When NaLiCO3 (P1) is measured, the volume is 10.78 Å³/atom (295 K, diffraction). At the DFT (PBEsol) level, NaLiCO3 (No. 12) shows a cell volume per atom of 11 Å^3/atom. At the DFT-LDA level, In4Al2Ga2S3Se5 (Pm) shows a cell volume per atom of 25 Å^3/atom. According to MACE-MPA-0 (machine-learned potential), Cs4BiNbCl12 (R-3m) (remark: doubtful: it relaxed to a cell whose proportions differ from the given one's by over 8%) has a cell volume per atom of 40 Å^3/atom. In the lab, SnO (P4/nmm) shows a volume of 17.46 Å³/atom (diffraction). According to r2SCAN+rVV10, tetragonal SnO has a cell volume per atom of 17 Å^3/atom. According to DFT-LDA, MnFe (Pm-3m) has a cell volume per atom of 10 Å^3/atom. At the DFT (PBEsol) level, lithium sulfide (LiS) (No. 189) shows a cell volume per atom of 16 Å^3/atom. According to DFT (PBEsol), vanadium ruthenium niobium oxide (VRuNb2O8) (No. 71) (remark: doubtful) has a cell volume per atom of 11 Å^3/atom. According to DFT (PBEsol), Pt4Ni3PdSi8 (Pm) has a cell volume per atom of 14 Å^3/atom. At the SevenNet-l3i5 (machine-learned potential) level, LuYIr6BC3 (No. 187) shows a cell volume per atom of 13 Å^3/atom. According to MACE-MPA-0 (machine-learned potential), KRb2AgCr2O8 (No. 164) has a cell volume per atom of 18 Å^3/atom. As measured, SrRuO3 (Pnma) has a volume of 12.08 Å³/atom (diffraction). According to MACE-MPA-0 (machine-learned potential), orthorhombic SrRuO3 has a cell volume per atom of 13 Å^3/atom. As measured, Pd3P2S8 (P-3m1) has a volume of 22.54 Å³/atom (diffraction). At the r2SCAN+D3(BJ) level, Pd3P2S8 (No. 164) shows a cell volume per atom of 23 Å^3/atom. At the DFT (PBE) level, SnGe2Se2Te (No. 156) shows a cell volume per atom of 27 Å^3/atom. In experiments on ZrO2 (P42/nmc), the volume is 11.13 Å³/atom (diffraction). At the RPBE level, t-ZrO2 shows a cell volume per atom of 12 Å^3/atom. At the PET-MAD-S 1.6 (machine-learned potential) level, RuTeSe (No. 31) shows a cell volume per atom of 21 Å^3/atom. According to CHGNet 0.3.0 (machine-learned potential), Cu2InGaW4O16 (No. 5) has a cell volume per atom of 12 Å^3/atom. According to DFT (PBEsol), HfSnGe4Si2O16 (No. 12) has a cell volume per atom of 10 Å^3/atom. At the DFT (PBE) level, cesium rubidium calcium arsenide (Cs4RbCa2As3) (No. 139) shows a cell volume per atom of 40 Å^3/atom. According to DFT (PBEsol), thallium aluminum indium selenide (Tl2AlInSe4) (No. 121) has a cell volume per atom of 26 Å^3/atom. As measured, Co2Si (Pnma) has a volume of 10.89 Å³/atom (diffraction). At the DFT (PBEsol) level, cobalt silicide (Co2Si) (No. 62) shows a cell volume per atom of 10 Å^3/atom. At the DFT (PBEsol) level, copper tantalum oxide (CuTaO3) (No. 167) shows a cell volume per atom of 11 Å^3/atom. According to r2SCAN meta-GGA, LiBiS2 (R-3m) has a cell volume per atom of 22 Å^3/atom. According to MACE-MPA-0+D3(BJ) (machine-learned potential), zinc-blende AlP (F-43m) has a cell volume per atom of 20 Å^3/atom. According to MACE-MPA-0 (machine-learned potential), hexagonal Ta2N (No. 162) has a cell volume per atom of 14 Å^3/atom.